Computed values

compound, symmetry, theory, bulk modulus [GPa], shear modulus [GPa], Young's modulus [GPa], observed
Al4CaO7, "C2/c, monoclinic", r2SCAN, 123, 49, 129, "bulk modulus 123 GPa (single crystal, high-pressure synchrotron single-crystal X-ray diffraction)"